Simulation summary

At the r²SCAN+rVV10+SOC level, Zr3RuRh2(10-10) in P-3m1 (slab thickness = 15.9 Å) shows a density of states within about 0.2 eV of the Fermi energy of 0.731 states/eV per atom. At the BEEF-vdW level, MgCo2O3 in Immm (remark: not the ground state) shows a calculated energy gap of 0.00 eV. At the r2SCAN level, a Hf dopant on a Zr site in Zr2TiSn in P4/mmm (1/16 substitution) shows a cell parameter a of 4.332 Å, a c-axis length of 4.439 Å, a ⟨d_NN⟩ (dopant site, 12-fold coordination) of 3.078 Å and a ΔV_atom/V_atom of -0.139 %. At the r2SCAN level, the (010) surface of Ni3Si4 in C2/m (3.6 Å film) shows a surface energy σ of 1.58 J/m2. According to r2SCAN, CuAuO2 in P6_3/mmc has a cell volume per atom of 11.7 Å3/atom. At the PET-OMat-S+D3(BJ) (machine-learned potential) level, In2AlGa2As4Sb in Cm shows an E_f of -0.21 eV atom⁻¹. At the HSE06 level, the (001) surface of PbF3 in Fm-3m (4.5 Å film) shows a surface energy σ of 0.23 J/m2. At the MS2 level, Rh3InGaS2 in R-3m shows a cell volume per atom of 16.7 Å3/atom. At the revPBE0 level, C substituting for O (next to 1 Sn) in Ruddlesden-Popper Ba2SnO4 in I4/mmm (25% C) shows a calculated widest gap in the density of states around E_F of 2.244 eV, a calculated energy separation between the highest filled and lowest empty states of 2.244 eV, a M_tot per cell of 2 μ_B and a maximum local spin moment of 0.772 μ_B. At the v2-sregTM level, Ru2GeSn in P4/mmm shows a density of states within about 0.2 eV of the Fermi energy of 0.219 states/eV per atom and an average Fermi velocity of 6.055 10⁵ m/s. According to HISS, a neutral vacant Si site (site 8 of 10) in ordered Ge0.5Si6.5C in Cm (32-atom supercell) has a density of states within about 0.4 eV of the Fermi energy of 0.086 states/eV per atom. According to PBEsol, BaLa2Zn3(110) in P4/mmm (slab thickness = 10.7 Å) has a surface energy σ of 0.71 J/m2. At the HSE06 level, PtGe2(311) in Fm-3m (slab thickness = 9.0 Å) shows a density of states within about 0.2 eV of the Fermi energy of 0.323 states/eV per atom. According to HSE06, LaIrSn3(100) in I4mm (slab thickness = 7.1 Å) has a calculated energy gap of 0.00 eV. According to PBEsol, NiAl in P3m1 has a cell volume per atom of 12.5 Å3/atom. Experimentally, NiAl (Pm-3m) has a volume of 11.96 Å³/atom (diffraction). At the PBEsol level, Zr3Sn in Pm-3m shows a density of states within about 0.4 eV of the Fermi energy of 1.236 states/eV per atom. According to r2SCAN, Ba5SeS3Te in Imm2 has an E_f of -2.33 eV atom⁻¹. At the HISS level, Au3Sn2Bi2(110) in C2/m (slab thickness = 8.1 Å) shows a vacuum work function of 4.26 eV. At the r2SCAN level, a neutral Ge-on-Mn antisite in MnGeCl4 in C2/m (36-atom cell) shows a M_tot per cell of 25 μ_B and a maximum local spin moment of 4.533 μ_B. At the SevenNet-0 (machine-learned potential) level, Mn2FeAl3(110) in P4/mmm (slab thickness = 6.0 Å) shows a surface energy σ of 1.70 J/m2. According to PBEsol, neutral interstitial Ni in Ra2IrNiO6 in Fm-3m (30-atom host supercell, chemical potentials taken from the elemental phases) has a defect formation energy of 2.45 eV. According to r2SCAN, neutral antisite Te on the Se sublattice (site 2 of 5) in a sheet of In5GaTeSe5 (36-atom supercell) has a thickness t measured between outermost atomic centres of 5.611 Å, a mean outward NN displacement Δr around the defect of 0.065 Å and a maximum change in position of a host atom of 0.083 Å. At the r2SCAN level, neutral antisite In on the Sn sublattice in Ba5In2Sn in Fmmm (32-atom supercell) shows a density of states within about 0.4 eV of the Fermi energy of 0.987 states/eV per atom. At the r2SCAN level, a neutral vacant Si site in Mn3Si in Fm-3m (32-atom supercell) shows a mean outward NN displacement Δr around the defect of -0.159 Å and a maximum change in position of a host atom of 0.159 Å. According to r2SCAN, Rh7Pt5 in C2/m has a density of states within about 0.4 eV of the Fermi energy of 1.518 states/eV per atom. At the PBEsol+DMFT level, ZrNbO4(110) in I4_1md (slab thickness = 4.8 Å) shows a largest long-lived d-shell local moment in the paramagnetic state of 0.565 μ_B, a maximum instantaneous local moment of a d shell of 1.474 μ_B and a quasiparticle mass enhancement factor m*/m_b of 2.357. At the r²SCAN+SOC level, V4AuAsN2(11-20) in P-6m2 (slab thickness = 7.5 Å) (remark: doubtful: it includes the strain energy of another functional's geometry) shows a surface energy σ of 1.78 J/m2. According to HSE06, a film with its surfaces parallel to the (100) planes of ZrIrSi (thickness of about 13 Å, with substitution of the outermost Si by Sn) has a vacuum work function of 4.47 eV. At the r2SCAN level, PdNi2Al3(101) in P4/mmm (slab thickness = 13.8 Å) shows a density of states within about 0.2 eV of the Fermi energy of 0.442 states/eV per atom. At the BEEF-vdW level, Ga3AlAs2Sb2 in Cm shows a calculated energy gap of 0.00 eV. At the HSEsol level, Nb2RhCo2(100) in P4/mbm (slab thickness = 10.1 Å) shows a vacuum work function of 4.10 eV. According to PBEsol, Ti2Nb2C3 in C2/m (remark: without LO-TO splitting) has a highest Γ-point phonon frequency of 695 cm^-1.